With HSE06, we obtain for Ag₃CuCa₄Te₄F₄ (#121) a theoretical band gap E_g of 2.29 eV.
Calculations on a neutral vacant N site (site 1 of 4) in Sn₃Si₃N₈ (#5) (28 atoms per supercell) with r²SCAN yield a net magnetic moment of the simulation cell (spin only) of 1 μ_B and a largest single-site spin moment (m_max) of 0.137 μ_B.
With r²SCAN, we obtain for the neutral Te self-interstitial in Y₈GeP₃Te₄ (#166) (32 atoms per supercell) a density of states within about 0.4 eV of the Fermi energy of 0.322 states/eV per atom.
Experiment gives LiPF6 (R-3) a formation enthalpy of -2296 kJ/mol, or -2.975 eV/atom (298.15 K). With r2SCAN+D4, we obtain for LiPF₆ (#225) a ΔH_f of -2.97 eV per atom.